formula, space group, theory, result, measured
GeO2, C2221, r2SCAN shifted to the HSE06 gap, refractive index at long wavelengths 1.59; electronic permittivity 2.51; refractive index at 589 nm 1.60; birefringence at long wavelengths 0.005; birefringence at 589 nm 0.004; Abbe number 51, "GeO2 (P42/mnm): electronic permittivity = 4.4 (along c); GeO2 (hexagonal, P3121): size of the birefringence = 0.04; GeO2 (phase not stated): refractive index = 2.016 (at 589 nm, 6-coordinate polymorph)"
Cu2NdNaF8, I422, r2SCAN shifted to the HSE06 gap, refractive index at long wavelengths 1.49; electronic permittivity 2.21; refractive index at 589 nm 1.50; birefringence at long wavelengths 0.024; birefringence at 589 nm 0.026; Abbe number 82, -
C10H14ClN5O4, P21/m, r2SCAN+rVV10 shifted to the HSE06 gap, refractive index at long wavelengths 1.75; electronic permittivity 3.05; refractive index at 589 nm 1.80; birefringence at long wavelengths 0.348; birefringence at 589 nm 0.411; Abbe number 18, -
Ag2SHCl, P4mm, r2SCAN+rVV10 shifted to the HSE06 gap, refractive index at long wavelengths 2.18; electronic permittivity 4.76; refractive index at 589 nm 2.26; birefringence at long wavelengths 0.131; birefringence at 589 nm 0.152; onset of direct absorption at 1 per μm 3.90 eV, -